We ran rVV10 on Mn$_2$PI [#156] and found that its net spin moment is 0.01 μB per atom.
We ran DFT-PBEsol on Ge$_2$SiN$_4$ [#9] (+3.6% shear strain between [100] and [010]) and found that its electron band mass is 0.29 m₀.
We ran DFT-PBEsol on Y$_2$ScAlO$_6$ [#187] and found that its calculated lowest direct bandgap is 3.096 eV.
When Ga$_4$P$_2$AsSb [#38] is calculated with PBEsol+D3(BJ), the atomic volume is 22.4 Å^3/atom.
When Rb$_2$Ag$_8$Te$_3$Se$_3$ [#25] is calculated with optB86b-vdW, the density of states within about 0.4 eV of the Fermi energy is 0.353 states/eV per atom.
We ran DFT-r2SCAN on Li$_2$CaTa$_2$O$_7$ [#139] and found that its unit-cell parameter a is 3.929 Å, its lattice parameter c is 18.16 Å, its density is 6.255 g cm⁻³ and its average nearest-neighbour interatomic distance is 2.026 Å.
We ran DFT-PBEsol on InGa$_2$BN$_4$ [#8] and found that its directional harmonic mean hole mass ⟨1/m$_h$*⟩⁻¹ is 0.421 m₀.
We ran DFT-PBE on YFeNi4O8 [F-43m] and found that its calculated E$_g$ is 0.00 eV.
We ran DFT-PBE on TiMoCN [#160] and found that its atomic volume is 10.1 Å^3/atom.
We ran PET-OMAD-S (machine-learned potential) on BaCaTi$_2$O$_6$ [#38] (+1% biaxial strain in the (001) plane) and found that its strain energy is 2.510 meV atom⁻¹ and its mean in-plane stress σ$_∥$ (positive = tensile) is 3.279 GPa.
We ran DFT-r2SCAN on Hg$_3$Sb$_2$ [#224] and found that its density of states within about 0.2 eV of the Fermi energy is 0.383 states/eV per atom.
We ran DFT-PBEsol on AlBN$_2$ [#160] (+2% biaxial strain in the (0001) plane) and found that its min. optical phonon freq. at Γ (imag. as negative) is 300.0 cm^-1.
Measurements on Fe0.25Co0.25Ni0.25Pt0.25 (alloy, Fm-3m) find a saturation moment per atom of 1.456 μB (50 K, isothermal magnetization curve). We ran DFT-PBEsol on FeCoPtNi [#6] and found that its net spin moment is 1.31 μB per atom.
Measurements on BN (hexagonal (layered), P63/mmc) find a smallest direct gap of 6.42 eV (film, 300 K, photocurrent excitation spectroscopy). When BN [#187] (+2% biaxial strain in the (0001) plane) is calculated with optB88-vdW, the calculated lowest direct bandgap is 4.176 eV.
We ran DFT (LDA) on Au$_2$In [#194] and found that its density of states within about 0.2 eV of the Fermi energy is 0.272 states/eV per atom.
When Co$_2$Ni$_2$GeSi$_3$ [#6] is calculated with DFT-PBE, the density of states within about 0.2 eV of the Fermi energy is 0.392 states/eV per atom.
When TaW$_2$ [#69] (+2.4% uniaxial strain along [001], other dimensions held) is calculated with SCAN, the density of states within about 0.2 eV of the Fermi energy is 0.433 states/eV per atom and the average Fermi velocity is 8.105 10⁵ m/s.
We ran DFT (LDA) on ordered NbAs$_{0.5}$P$_{0.5}$ [#44] (-1.5% biaxial strain in the (001) plane) and found that its atomic volume is 15.8 Å^3/atom.
When Te [Pm-3m] (-3.6% biaxial strain in the (001) plane) is calculated with DFT-PBE (remark: doubtful), the DOS at the Fermi level is 0.566 states/eV per atom, the average Fermi velocity is 14.93 10⁵ m/s and the strain energy is 31.50 meV atom⁻¹.
When β-LiAl (+1% biaxial strain in the (111) plane) is calculated with DFT-r2SCAN, the min. optical phonon freq. at Γ (imag. as negative) is 262.6 cm^-1.
We ran DFT-PBE on NbS$_2$Cl$_2$ [#12] (-3.6% uniaxial strain along [001]) (remark: doubtful) and found that its electron band mass is 0.84 m₀.
When VNbO$_4$ [#14] (no spin) is calculated with DFT-r2SCAN (remark: doubtful: it includes the strain energy of another functional's geometry), the total energy referenced to the ferromagnetically initialised calculation is 823.1 meV per V atom.
When unstrained BAs (cubic (zinc blende), F-43m) is measured, the band gap is 1.82 eV (single crystal, 300 K, UV-visible absorption). When c-BAs (+2.25% shear strain between [110] and [001]) is calculated with DFT-HSE06, the calculated E$_g$ is 1.79 eV.
When ordered Si$_{0.5}$Sn$_{0.5}$ [#225] is calculated with GFN1-xTB (tight binding) (remark: without LO-TO splitting), the top zone-centre optical mode is 309 cm^-1.
We ran DFT-PBEsol on AlInO$_3$ [#161] (-1.6% biaxial strain in the (0001) plane) and found that its calculated lowest direct bandgap is 2.521 eV.
When SnSi$_2$ [#191] is calculated with PET-OMAD-S (machine-learned potential), the E$_f$ is 0.32 eV per atom.
When Ag5CuSn6 [P-3m1] is calculated with DFT-PBE, the calculated E$_g$ is 0.00 eV.
When SnGe2Te3 [P-3m1] is calculated with PET-OMat-S (machine-learned potential), the atomic volume is 28.9 Å^3/atom.
When TiMoSe2Te2 [Pm] is calculated with PBE+D3(BJ), the atomic volume is 22.4 Å^3/atom.
In experiments on Si3N4 (Fd-3m), the band gap is 5.05 eV (γ, spinel). When gamma-Si$_3$N$_4$ [#227] is calculated with PBE0@PBE, the calculated E$_g$ is 5.42 eV.
We ran DFT-PBEsol on 14H-SiC [P3m1] (-1.6% biaxial strain in the (0001) plane) (remark: doubtful) and found that its strain energy is 11.07 meV atom⁻¹.
We ran DFT-PBEsol on Al$_2$SbBi [#160] and found that its min. optical phonon freq. at Γ (imag. as negative) is 39.03 cm^-1.